crystal	space group	system	experimental value	theory	remark	result
ZrHf₂S₅Te	P3m1, #156	+2.4% (0001) biaxial strain, out-of-plane dimension fixed	-	PBE+D3(BJ)	-	total energy per atom referenced to zero strain 10.16 meV/atom; mean in-plane stress σ∥ (positive = tensile) 2.997 GPa
cubic SrTiO3	Pm-3m	-0.75% biaxial strain in the (001) plane	unstrained SrTiO3 (Pm-3m): volume = 11.91 Å³/atom (diffraction)	PET-MAD-S 1.6 (machine-learned potential)	-	volume per atom 11.8 Å^3/atom
FeCrZn₂O₅	P6₃/mmc, #194	-	-	PBE+U	-	a-axis lattice constant 3.265 angstrom; lattice constant c 22.65 angstrom
SnO	Pmn2₁, #31	-	SnO (P4/nmm): volume = 17.48 Å³/atom (diffraction)	r²SCAN+rVV10	-	volume per atom 19.0 Å^3/atom
Co₅Y	P6/mmm, #191	ε_[0001] = -0.75%, uniaxial	unstrained Co5Y (hexagonal, P6/mmm): density = 7.59 g/cm³; unstrained Co5Y (P6/mmm): a = 4.914, c = 3.982 Å (diffraction)	PBEsol	-	a-axis lattice constant 4.838 angstrom; lattice constant c 3.865 angstrom; theoretical density 8.128 g/cm^3; average nearest-neighbor distance 2.453 angstrom; shortest bond length from Y to its first coordination sphere 2.793 angstrom; maximum first-shell bond length around yttrium 3.096 angstrom
Al₂ScGaO₆	R3, #146	-	-	GW (G0W0 from PBE)	-	calculated minimum direct band gap 6.936 eV
NbHf₃N₄	P4/mmm, #123	-	-	MACE-MPA-0 (machine-learned potential)	-	minimum optical phonon frequency ω_min at the Γ point (imaginary modes negative) 75.82 cm-1
RuAg₃Co₂	P2/m, #10	-	-	PBE	-	net magnetization 0.67 μB/atom
InGa2AlAs4	P-4m2	-1.2% uniaxial strain along [100]	-	PW91	-	total energy per atom referenced to zero strain 1.121 meV/atom; uniaxial stress σ (positive in tension) -1.159 GPa
PtFe₄	I4/mmm, #139	-	-	PET-OMat-S (machine-learned potential)	without LO-TO splitting	top zone-centre optical mode 281 cm-1
VNi₃Li₂O₈	P2/c, #13	-	-	PBE+U	-	enthalpy of formation -1.57 eV/atom
CuAu-type In₀.₅Ga₀.₅P	-	-	In0.5Ga0.5P (alloy, F-43m): band gap = 1.9 eV (298 K, direct, random alloy (disordered Ga/In))	PBE+D3(BJ)	-	calculated band-gap energy 0.95 eV
ordered In₀.₅Al₀.₅P₀.₅As₀.₅	Pmn2₁, #31	-	-	PBE	-	enthalpy of formation -0.39 eV/atom
NiPtFeMn	Pmmm, #47	+0.5% biaxial strain parallel to (001)	-	PET-OMat-S (machine-learned potential)	-	volume per atom 13.0 Å^3/atom
SnSiGe2	Pmm2	-	-	GFN1-xTB (tight binding)	-	volume per atom 25.6 Å^3/atom
Sn₄C₃Ge	Amm2, #38	-	-	MACE-MPA-0 (machine-learned potential)	-	Hill shear modulus 38.88 GPa; Hill Young's modulus EH 104.8 GPa